{"formula": "anosovite-type Ta3N5", "case": "-2% biaxial strain in the (001) plane", "xc": "PBEsol", "electron band mass [mₑ]": 0.35}
{"formula": "Al3P2As", "sg": "P3m1", "xc": "PBE", "volume per atom [Å³ per atom]": 21.7}
{"formula": "Pt4GeSi", "sg": "P-6m2", "case": "at 2.5 GPa", "xc": "PBEsol", "unit-cell edge length a [angstrom]": 4.141, "unit cell dimension c [angstrom]": 5.970, "theoretical density [g/cc]": 16.50, "avg. NN distance r_NN [angstrom]": 2.528, "mean distance between the Pt site and its first-shell neighbors [angstrom]": 2.794}
{"formula": "La2FeScO6", "sg": "P4/mmm", "case": "at 5 GPa", "xc": "PBEsol", "remark": "doubtful", "largest atomic spin magnetic moment [Bohr magnetons]": 2.183}
{"formula": "GeSi7C8", "sg": "P3m1", "xc": "PET-OMat-S (machine-learned potential)", "isotropic shear modulus μ (Hill approximation) [GPa]": 178.4, "E_VRH [GPa]": 414.8, "c11 [GPa]": 466.0, "c12 [GPa]": 99.97, "c13 [GPa]": 48.37, "c33 [GPa]": 519.3}
{"formula": "CuAu-type InGaP2", "xc": "GW (G0W0@PBE)", "theoretical lowest direct band-gap energy E_dir [eV]": 1.402, "experiment": "Ga0.5In0.5P (alloy, F-43m): band gap = 1.9 eV (298 K, direct, disordered, lattice-matched to GaAs, spectroscopic ellipsometry)"}
{"formula": "CoPt4Ni3", "sg": "P4mm", "xc": "PET-OMat-S (machine-learned potential)", "remark": "without LO-TO splitting", "highest phonon wavenumber at q = 0 (without LO–TO splitting) [1/cm]": 236}
{"formula": "MgZnO2", "sg": "Pmn21", "case": "-2% uniaxial strain along [010]", "xc": "HSE06@PBE", "theoretical lowest direct band-gap energy E_dir [eV]": 3.567, "experiment": "MgZnO2 (alloy, P63mc): band gap = 4.5 eV (film)"}
{"formula": "Ba2SnTiO6", "sg": "P4/mmm", "case": "at 2 GPa", "xc": "PBEsol", "remark": "doubtful", "electron band mass [mₑ]": 0.65}
{"formula": "Li8S3O", "sg": "Pm-3m", "case": "+2.25% biaxial strain in the (001) plane, other dimensions held", "xc": "PBE", "theoretical lowest direct band-gap energy E_dir [eV]": 2.928}
{"formula": "Ti2WMoAl12", "sg": "I4/mmm", "case": "at 3 GPa", "xc": "PBEsol", "unit-cell edge length a [angstrom]": 5.322, "unit cell dimension c [angstrom]": 16.68, "theoretical density [g/cc]": 4.917, "avg. NN distance r_NN [angstrom]": 2.661, "shortest Al–neighbor distance in the first coordination shell [angstrom]": 2.660, "maximum first-shell Al–neighbour separation r_max [angstrom]": 2.818}
{"formula": "ZrGeO4", "sg": "P-4m2", "xc": "LDA", "volume per atom [Å³ per atom]": 10.3, "experiment": "ZrGeO4 (I41/a): volume = 10.41 Å³/atom (diffraction)"}
{"formula": "HfNb3O8", "sg": "Immm", "xc": "MACE-MPA-0 (machine-learned potential)", "isotropic shear modulus μ (Hill approximation) [GPa]": 75.32, "E_VRH [GPa]": 203.2, "ν_VRH": 0.349, "longitudinal wave speed c_L in a polycrystal [km/s]": 7.053, "v_t (polycrystal) [km/s]": 3.397, "θ_D from elastic constants [K]": 491.1}
{"formula": "W3MoO12", "sg": "Pmm2", "xc": "PBEsol", "unit-cell edge length a [angstrom]": 5.320, "cell parameter along the b axis [angstrom]": 10.64, "unit cell dimension c [angstrom]": 3.937, "theoretical density [g/cc]": 6.253, "avg. NN distance r_NN [angstrom]": 1.827, "shortest O–neighbor distance in the first coordination shell [angstrom]": 1.719}
{"formula": "MnSiS3", "case": "freestanding sheet", "xc": "rev-vdW-DF2", "net spin moment [μ_B/atom]": 0.47}
{"formula": "MnS", "sg": "Fm-3m", "case": "at 2 GPa", "xc": "PBEsol", "average DOS within approximately ±0.2 eV of the Fermi level [states/eV per atom]": 0.661, "mean carrier speed at the Fermi energy [10⁵ m/s]": 5.840, "spin polarization ratio near the Fermi energy [%]": -24.77, "largest atomic spin magnetic moment [Bohr magnetons]": 3.594, "H − H(NiAs-type) [meV per atom]": 120.9, "experiment": "MnS (α, Fm-3m) at ambient pressure: ordered moment = 5 μB (for Mn, low temperature, neutron diffraction)"}